Simulation summary

With LDA, we obtain for Li2SbTaO6 (R3) a conduction-band effective mass of 0.66 m0.

Calculations on aluminum tantalate (AlTaO4) (Cmc21) (+6.75% shear strain between [001] and [010]) with r²SCAN (remark: doubtful) yield a conduction-band effective mass of 2.24 m0.

Calculations on Si2GeSn (Pmm2) (+3% biaxial strain in the (001) plane) with PET-MAD-S 1.6 (machine-learned potential) yield a cell volume per atom of 24.9 Å3/atom.

With revPBE, we obtain for Mg2Zn (R32) a cell volume per atom of 19.8 Å3/atom.

Calculations on a 2D form of WMoSe3Te (+0.75% uniaxial strain along a shortest lattice vector) with GGA-PBE yield an energy relative to the unstrained structure of 0.581 meV/atom and a uniaxial stress (tension positive) of 0.741 N/m.

With PBE0@PBE, we obtain for YBi2O4Cl (P4/mmm) (+2.25% biaxial strain in the (110) plane, other dimensions held) a calculated smallest direct gap of 3.489 eV.

Calculations on MnRhHg2 (Fm-3m) (at 3 GPa) with GGA-PBE yield a net magnetic moment μ of 0.93 μ_B/atom.

With r²SCAN, we obtain for W2MoReTe8 (Pm) (remark: doubtful: it includes the strain energy of another functional's geometry) a formation energy of -0.11 eV per atom.

With CHGNet 0.3.0 (machine-learned potential), we obtain for Li2MgMn3O8 (R-3m) (-0.8% biaxial strain in the (0001) plane) an energy relative to the unstrained structure of 0.822 meV/atom and an average in-plane stress (σ_xx + σ_yy)/2 (tensile > 0) of -1.686 GPa.

Calculations on Sr2ZrTiO6 (Amm2) with HSEsol yield a calculated smallest direct gap of 3.884 eV.

Calculations on ZrSSe (P3m1) (+2.4% uniaxial strain along [11-20], other dimensions held) with PBE+D3(BJ) yield a frequency of the lowest Γ-point optical mode (negative values denote imaginary frequencies) of 111.7 1/cm.

Calculations on SiGe (P-6m2) with GGA-PBEsol yield a bulk modulus B_0 of 81 GPa.

Calculations on Mg2Cd4HgSe7 (R3m) with GGA-PBEsol yield a cell volume per atom of 27.7 Å3/atom.

In experiments on CuZr (amorphous), the density is 7.404 g/cm³. Calculations on CuZr (Cm) with GGA-PBE yield a density of 7.294 g/cm3, an average nearest-neighbor distance ⟨d_NN⟩ of 2.659 Å, a unit cell dimension a of 6.502 Å, a b-axis length of 8.273 Å, a β (conventional cell) of 106.0 deg and a shortest interatomic distance involving Cu of 2.556 Å.

With GLLB-SC, we obtain for a 2D form of In5GaSe6 (+1.5% biaxial strain in its plane) a conduction-band effective mass of 0.19 m0.

When unstrained CdSe (P63mc) is measured, the volume is 28.05 Å³/atom (diffraction). With PET-OMat-S (machine-learned potential), we obtain for B1 cadmium selenide (+3.6% uniaxial strain along [111]) a cell volume per atom of 24.1 Å3/atom.